| Compound | Symmetry | System | Functional | Remark | Result | experiment |
|---|---|---|---|---|---|---|
| cadmium(II) chloride | R-3m, rhombohedral | +3% biaxial strain parallel to (0001), zero out-of-plane strain | PBE+D3(BJ) | - | mean nearest-neighbour (NN) spacing 2.685 angstrom; distance from cadmium to the closest atom in its first coordination shell 2.685 angstrom; longest Cd bond length in the first coordination shell 2.685 angstrom | - |
| EuGe2-type CaSi2 | P-3m1 | -1.5% biaxial strain in the (11-20) plane | DFT-PBEsol | - | density of states within about 0.2 eV of the Fermi energy 0.209 states/eV per atom; avg. Fermi velocity v_F 6.475 10⁵ m/s; average in-plane normal stress (+ tensile, − compressive) -1.793 GPa | - |
| orthorhombic zinc silicon nitride | - | (010) in-plane biaxial strain of -1% | DFT-PBE | - | cell length a 5.230 angstrom; b-axis lattice constant 6.355 angstrom; cell parameter along the c axis 5.021 angstrom; crystal density 4.834 g/cm³; mean nearest-neighbour (NN) spacing 1.823 angstrom; distance from nitrogen to the closest atom in its first coordination shell 1.744 angstrom | ZnSiN2 (Pna21): a = 5.246, b = 6.28, c = 5.022 Å (powder XRD, on the paper's own axes) |
| PtPd2NiSi4 | Pm, monoclinic | uniaxial strain ε = +2% along [010] | DFT-PBEsol | - | cell length a 5.422 angstrom; b-axis lattice constant 3.542 angstrom; cell parameter along the c axis 5.847 angstrom; crystal density 8.561 g/cm³; mean nearest-neighbour (NN) spacing 2.373 angstrom; distance from platinum to the closest atom in its first coordination shell 2.355 angstrom | - |
| Be2ZnF6 | C222, orthorhombic | (001) in-plane biaxial strain of +0.8% | HSE06@PBE | - | theoretical bandgap energy 8.40 eV | - |
| ordered Ga0.5Al0.5N | Cm, monoclinic | (010) in-plane biaxial strain of -2% | CHGNet 0.3.0 (machine-learned potential) | - | E(ε) − E(0) 7.598 meV atom⁻¹; average in-plane normal stress (+ tensile, − compressive) -5.246 GPa | - |
| W4S5Se3 | Cm | - | GFN1-xTB (tight binding) | - | hole effective mass m_h* harmonically averaged over directions 1.276 m_0 | - |
| Fe3GaBi | R-3m, rhombohedral | (0001) in-plane biaxial strain of +0.8% | DFT-PBEsol | - | density of states within about 0.2 eV of the Fermi energy 0.625 states/eV per atom; degree of spin polarisation around E_F 0.34 %; max. atomic spin moment m_s 2.185 Bohr magnetons | - |
| NbMoCN | C2, monoclinic | (001) in-plane biaxial strain of -2% | SevenNet-0 (machine-learned potential) | - | E(ε) − E(0) 12.01 meV atom⁻¹; average in-plane normal stress (+ tensile, − compressive) -8.962 GPa | - |
| Pt5CoSi2Ge | Pm, monoclinic | - | DFT-PBEsol | - | density of states within about 0.2 eV of the Fermi energy 0.546 states/eV per atom; degree of spin polarisation around E_F -29.29 %; max. atomic spin moment m_s 0.405 Bohr magnetons | - |
| Y2SiGeO7 | Cm, monoclinic | uniaxial strain ε = -1% along [010] | DFT-PBEsol | - | conduction-band effective mass 0.47 m_0 | - |
| Ba2ZrTiO6 | P4mm, tetragonal | (110) in-plane biaxial strain of -1% | rigid-ion Morse (force field) | doubtful; without LO-TO splitting | highest optical phonon frequency at Γ 915 cm⁻¹ | - |